{"compound": "FePtNi6", "space_group": "P4/mmm", "system": "-0.75% uniaxial strain along [001]", "method": "SevenNet-0 (machine-learned potential)", "strain energy per atom [meV/atom]": 0.144, "axial stress under uniaxial loading (tensile positive) [GPa]": -0.520}
{"compound": "iron", "space_group": "I4/mmm", "method": "DFT (PBE)", "DOS within ~0.4 eV of E_F [states/eV per atom]": 1.281, "shear modulus (VRH average) [GPa]": 119.0, "Young's modulus E in the Hill approximation [GPa]": 295.8, "maximum site-projected spin moment [Bohr magnetons]": 1.588, "Poisson's ratio ν_H in the Hill approximation": 0.243, "longitudinal sound speed in the polycrystalline material [km s⁻¹]": 6.378, "lab value": "Fe (Im-3m): Young's modulus = 206 GPa (293 K), Poisson's ratio = 0.279 (polycrystal); Fe (bcc, Im-3m): longitudinal speed of sound = 5800 m/s; Fe (α, bcc, Im-3m): shear modulus = 84 GPa; Fe (γ (fcc)): ordered moment = 0.7 μB (for Fe, precipitates in fcc copper, 1.5-4.6 K, neutron diffraction)"}
{"compound": "ordered Mg0.75Cd0.25Te", "space_group": "P-43m", "method": "HSE06@PBE", "calculated direct gap E_g,dir [eV]": 2.505, "lab value": "Mg0.75Cd0.25Te (alloy, F-43m): band gap = 2.8 eV (film)"}
{"compound": "B20 nickel monosilicide", "method": "DFT-LDA", "formation enthalpy [eV/atom]": -0.5, "lab value": "NiSi (Pnma): formation enthalpy = -85.3 kJ/mol (298 K)"}
{"compound": "Mn2STe", "space_group": "R-3m", "method": "DFT (PBEsol)", "magnetic moment per atom [μ_B/atom]": 0.0}
{"compound": "Zn3SeTe2", "space_group": "P3m1", "system": "biaxial ε_∥ = +2%, (0001) plane", "method": "HSE06@PBE", "calculated VBM–CBM gap [eV]": 1.5}
{"compound": "Y2ScAlN4", "space_group": "R-3m", "method": "vdW-DF-cx", "remark": "doubtful: it includes the strain energy of another functional's geometry", "formation enthalpy [eV/atom]": -1.7}
{"compound": "ordered W0.5Mo0.5O3", "space_group": "P21/m", "system": "ε_[010] = -2.4%, uniaxial", "method": "rev-vdW-DF2", "orientationally averaged effective hole mass (harmonic average) [m0]": 1.748, "strain energy per atom [meV/atom]": 5.578, "axial stress under uniaxial loading (tensile positive) [GPa]": -5.666}
{"compound": "AgIn3", "space_group": "I4/mmm", "system": "+2% equibiaxial strain in (001), other strain components zero", "method": "DFT (PBEsol)", "mean NN distance [Å]": 3.185, "shortest Ag–X distance (X in the first shell) [Å]": 3.185, "longest Ag–X distance (X = first-shell neighbor) [Å]": 3.246}
{"compound": "ordered Cd0.5Zn0.5S", "space_group": "P3m1", "method": "HSE06@PBE", "calculated VBM–CBM gap [eV]": 2.3}
{"compound": "Cd3PbS2Se2", "space_group": "Pm", "method": "PET-OMat-S (machine-learned potential)", "formation enthalpy [eV/atom]": -0.6}
{"compound": "Ca3Pb", "space_group": "Pm-3m", "system": "+2% equibiaxial strain in (110), other strain components zero", "method": "DFT (PBEsol)", "strain energy per atom [meV/atom]": 5.364, "mean in-plane normal stress in the tension-positive convention [GPa]": 1.403}
{"compound": "SrPbTi2O6", "space_group": "Imm2", "method": "r2SCAN meta-GGA", "formation enthalpy [eV/atom]": -3.0}
{"compound": "ordered Hf0.25Ti0.75O2", "space_group": "P2/m", "method": "DFT (PBEsol)", "lattice constant a [Å]": 4.639, "cell parameter along the b axis [Å]": 3.019, "c-axis length [Å]": 9.286, "ρ_calc [g/cm³]": 5.746, "mean NN distance [Å]": 1.970, "angle β between the conventional lattice vectors a and c [°]": 90.12}
{"compound": "WSSe", "system": "2D sheet, uniaxial ε = +1% along the shortest lattice translation", "method": "DFT (PBEsol)", "E_vac − E_CBM [eV]": 3.6}
{"compound": "AgAsF4", "space_group": "Cmmm", "system": "at a pressure of 8 GPa", "method": "BLYP", "calculated VBM–CBM gap [eV]": 1.0}
{"compound": "BaAg2S2", "space_group": "P-3m1", "system": "biaxial ε_∥ = +1.5%, (10-10) plane", "method": "DFT (PBEsol)", "volume per atom [Å³/atom]": 23, "lab value": "unstrained BaAg2S2 (P-3m1): volume = 23.97 Å³/atom (diffraction)"}
{"compound": "Pt6GeSi2", "space_group": "P31m", "system": "biaxial ε_∥ = +2.25%, (0001) plane", "method": "r2SCAN+rVV10", "calculated VBM–CBM gap [eV]": 0.0}
{"compound": "Pt2Pd2GeSi", "space_group": "Cm", "system": "ε_[010] = +2.4%, uniaxial", "method": "r2SCAN meta-GGA", "volume per atom [Å³/atom]": 16}
{"compound": "Pt3CoGe2Si2", "space_group": "Pm", "method": "DFT (PBEsol)", "volume per atom [Å³/atom]": 15}
{"compound": "Pb2ZrNbO6", "space_group": "I4mm", "method": "MACE-MPA-0 (machine-learned potential)", "C44 [GPa]": 16.10, "Poisson's ratio ν_H in the Hill approximation": 0.378, "longitudinal sound speed in the polycrystalline material [km s⁻¹]": 4.267, "transverse acoustic velocity v_T in polycrystalline form [km s⁻¹]": 1.891, "elastic Debye temperature θ_D [K]": 258.9}
{"compound": "Co2PtNi", "space_group": "P4/mmm", "method": "DFT (PBEsol)", "volume per atom [Å³/atom]": 12}
{"compound": "ordered W0.5Mo0.5Se2", "system": "2D sheet", "method": "r2SCAN+SOC", "remark": "without LO-TO splitting", "maximum zone-center phonon frequency (no LO-TO splitting) [cm-1]": 342}
{"compound": "ordered Si0.5Ge0.5", "space_group": "Cm", "method": "GFN1-xTB (tight binding)", "shear modulus (VRH average) [GPa]": 40.26, "Young's modulus E in the Hill approximation [GPa]": 103.0}
{"compound": "cubic perovskite barium titanate", "system": "at a pressure of 4 GPa", "method": "DFT-LDA", "volume per atom [Å³/atom]": 12, "lab value": "BaTiO3 (Pm-3m) at ambient pressure: volume = 12.89 Å³/atom (diffraction)"}
{"compound": "WTeMo2O12", "space_group": "Cm", "system": "biaxial ε_∥ = -0.5%, (001) plane", "method": "DFT (PBEsol)", "effective mass of electrons [m0]": 0.64}
{"compound": "Y2S2Se", "space_group": "P-3m1", "method": "PET-OMat-S+D3(BJ) (machine-learned potential)", "remark": "without LO-TO splitting", "maximum zone-center phonon frequency (no LO-TO splitting) [cm-1]": 305}
{"compound": "Ge5Si7", "space_group": "P3m1", "system": "+2% uniaxial strain along [1-100], other dimensions held", "method": "PET-OMAD-S (machine-learned potential)", "strain energy per atom [meV/atom]": 3.795, "axial stress under uniaxial loading (tensile positive) [GPa]": 2.833}
{"compound": "SrCuOSe", "space_group": "Cmcm", "method": "r2SCAN+rVV10", "formation enthalpy [eV/atom]": -1.5}
{"compound": "HfZrSe4", "space_group": "P-3m1", "system": "+2.4% shear strain between [1-100] and [11-20]", "method": "PBE+D3(BJ)", "strain energy per atom [meV/atom]": 2.057, "τ_shear [GPa]": 1.131}
{"compound": "anti-NiAs-type niobium nitride", "system": "ε_[0001] = +2%, uniaxial", "method": "DFT-LDA", "DOS within ~0.2 eV of E_F [states/eV per atom]": 0.190, "mean carrier speed at the Fermi energy [10⁵ m/s]": 4.557, "strain energy per atom [meV/atom]": 7.471, "axial stress under uniaxial loading (tensile positive) [GPa]": 11.95}
{"compound": "FeCo3P4O16", "space_group": "Pm", "method": "PBE+U", "lattice constant a [Å]": 4.868, "cell parameter along the b axis [Å]": 5.939, "c-axis length [Å]": 9.749, "angle β between the conventional lattice vectors a and c [°]": 90.60}